Task: estimate the PET-MAD-S 1.6 (machine-learned potential) result for tetragonal strontium titanate in I4/mcm.
Answer: average volume per atom 12 Å^3/atom
As measured, it has a volume of 11.84 Å³/atom (diffraction).

Q: What does PBE give for a WCrB2(010) slab in Amm2 (9.1 Å thin film) (remark: doubtful)?
A: The D(E) averaged from about 0.2 eV below to about 0.2 eV above E_F is 0.663 states/eV per atom.

Task: estimate the PBEsol result for a (001)-oriented slab of NiPtCo (film thickness ca. 13 Å, {0001} surface in the underlying hexagonal setting, Pd substitution at the outermost Pt positions).
Answer: D(E) averaged from about 0.2 eV below to about 0.2 eV above E_F 1.307 states/eV per atom, spin polarization P close to the Fermi level -73.60 % and highest spin magnetic moment among all atomic sites 1.894 μ_B

Q: What does PBEsol give for a neutral missing S atom (site 3 of 4) in zinc sulfide (ZnS) in R3m (supercell size: 32 atoms)?
A: The mean outward relaxation of the nearest neighbours around the defect is -0.221 angstrom and the maximum atomic displacement in the host lattice is 0.546 angstrom.

Task: estimate the r2SCAN+rVV10 result for FeBi2LaO6 in R3.
Answer: highest spin magnetic moment among all atomic sites 4.080 μ_B

Q: What does r2SCAN give for a neutral N interstitial in Y2Sc3AlN6 in C2/m (36-atom cell, from the pure elements) (remark: doubtful: it includes the strain energy of another functional's geometry)?
A: The formation enthalpy is 2.0 eV.

Q: What does PBEsol give for a rutile germanium dioxide(110) slab in P4_2/mnm (12.5 Å thin film)?
A: The E_surf is 1.0 J m-2.

Task: estimate the LDA result for 2H-vanadium disulfide (remark: doubtful).
Answer: average volume per atom 16 Å^3/atom

Task: estimate the LDA result for a neutral Mn vacancy in MnPd in Pm-3m (32-atom cell) (remark: doubtful).
Answer: D(E) averaged from about 0.4 eV below to about 0.4 eV above E_F 0.559 states/eV per atom and spin polarization P close to the Fermi level -0.58 %

Q: What does PBEsol give for the (001) surface of CoTa2O6 in P42/mnm (4.5 Å film)?
A: The E_vac − E_VBM is 8.1 eV.

Q: What does SevenNet-l3i5 (machine-learned potential) give for ordered In0.4Ga0.4Al0.2As in Cm?
A: The formation energy per atom is -0.3 eV per atom.

Q: What does PBE give for a PbSrTe2(11-20) slab in R-3m (9.4 Å thin film)?
A: The E_surf is 0.4 J m-2.